Ti8AgPdZn2 [I4/mmm] was studied in r2SCAN, where its cell parameter a equals 4.232 Å, its c equals 21.82 Å, its theoretical density equals 6.185 g/cm3 and its mean NN distance equals 2.774 Å.
TaFe [No. 221] (parallel spin alignment) was studied in PBEsol, where its cell parameter a equals 3.027 Å, its theoretical density equals 14.18 g/cm3 and its mean NN distance equals 2.621 Å.
Nb2MoCo [P4/mmm] was studied in r2SCAN, where its cell parameter a equals 3.195 Å, its c equals 6.150 Å, its theoretical density equals 9.014 g/cm3 and its mean NN distance equals 2.725 Å.
Bi5SbS4Te5 [No. 156] (biaxially strained by -1% in the (0001) plane) was studied in HSE06+D3, where its cell parameter a equals 4.150 Å, its c equals 30.34 Å, its theoretical density equals 7.092 g/cm3, its mean NN distance equals 2.906 Å, its shortest Te–neighbor distance in the first coordination shell equals 2.945 Å and its longest Te bond length in the first coordination shell equals 3.225 Å.
Within HSE06+D3, C6H10F6N2Si [P2/c] (at 2 GPa) is found to have a cell parameter a of 5.368 Å, a lattice parameter b of 10.86 Å, a c of 9.090 Å, a theoretical density of 1.940 g/cm3, a mean NN distance of 1.259 Å and a shortest C–neighbor distance in the first coordination shell of 1.079 Å.
Within r2SCAN+D3(BJ), VPt2S2Se4 [No. 164] (ferromagnetic order) is found to have a cell parameter a of 3.627 Å, a c of 15.73 Å, a theoretical density of 7.605 g/cm3 and a mean NN distance of 2.475 Å.
Within r2SCAN+D3(BJ), 1T-TiSe2 [P-3m1] is found to have a cell parameter a of 3.537 Å, a c of 6.028 Å, a theoretical density of 5.232 g/cm3, a mean NN distance of 2.546 Å, a shortest Se–neighbor distance in the first coordination shell of 2.546 Å and a longest Se bond length in the first coordination shell of 2.546 Å. Experiment gives it a = 3.53, c = 6 Å (CdI2 type) and a density of 5.26 g/cm³ (hexagonal).
Sr4GaSi3 [No. 25] (+1% [001] uniaxial strain) was studied in r2SCAN, where its cell parameter a equals 4.141 Å, its lattice parameter b equals 4.779 Å, its c equals 11.62 Å, its theoretical density equals 3.641 g/cm3, its mean NN distance equals 2.906 Å and its shortest Ga–neighbor distance in the first coordination shell equals 2.550 Å.
Within r2SCAN, Ir3Pt2Al5 [No. 123] (biaxially strained by +2% in the (001) plane) is found to have a cell parameter a of 2.988 Å, a c of 15.59 Å, a theoretical density of 13.15 g/cm3, a mean NN distance of 2.616 Å, a shortest Pt–neighbor distance in the first coordination shell of 2.628 Å and a longest Pt bond length in the first coordination shell of 3.312 Å.
Within PBEsol, Fe3Co4Pd [No. 6] (biaxially strained by +0.75% in the (001) plane) is found to have a cell parameter a of 5.712 Å, a lattice parameter b of 2.797 Å, a c of 5.721 Å, a theoretical density of 9.258 g/cm3, a mean NN distance of 2.407 Å and a shortest Pd–neighbor distance in the first coordination shell of 2.537 Å.
Within HSE06, MgCu2SiSSe3 [No. 8] (biaxially strained by +1.6% in the (001) plane) is found to have a cell parameter a of 8.068 Å, a lattice parameter b of 8.098 Å, a c of 6.618 Å, a theoretical density of 4.314 g/cm3, a mean NN distance of 2.291 Å and a shortest Cu–neighbor distance in the first coordination shell of 2.315 Å.
PtSeO4 [No. 63] (at 5 GPa) was studied in HSE06, where its cell parameter a equals 6.416 Å, its lattice parameter b equals 6.669 Å, its c equals 6.365 Å, its theoretical density equals 8.245 g/cm3, its mean NN distance equals 1.841 Å and its shortest O–neighbor distance in the first coordination shell equals 1.686 Å.
CrB [No. 63] was studied in r2SCAN, where its cell parameter a equals 2.904 Å, its lattice parameter b equals 7.794 Å, its c equals 2.901 Å, its theoretical density equals 6.352 g/cm3, its mean NN distance equals 1.958 Å and its shortest B–neighbor distance in the first coordination shell equals 1.770 Å. Experiment gives it a = 2.978, b = 7.87, c = 2.935 Å (on the paper's own axes) and a density of 6.14 g/cm³.
Within HSE06+D3, C2H6Cl5SeTa [Cmc21] (at 0.5 GPa) is found to have a cell parameter a of 8.039 Å, a lattice parameter b of 11.93 Å, a c of 10.72 Å, a theoretical density of 3.020 g/cm3, a mean NN distance of 1.631 Å and a shortest H–neighbor distance in the first coordination shell of 1.085 Å.
Within r2SCAN, Hg3Be2S5 [No. 160] (-1% [0001] uniaxial strain) is found to have a cell parameter a of 3.850 Å, a c of 49.04 Å, a theoretical density of 6.173 g/cm3, a mean NN distance of 2.276 Å, a shortest Be–neighbor distance in the first coordination shell of 2.030 Å and a longest Be bond length in the first coordination shell of 2.309 Å.
Within r2SCAN, La5As4Bi [No. 166] is found to have a cell parameter a of 4.432 Å, a c of 54.73 Å, a theoretical density of 6.438 g/cm3 and a mean NN distance of 3.120 Å.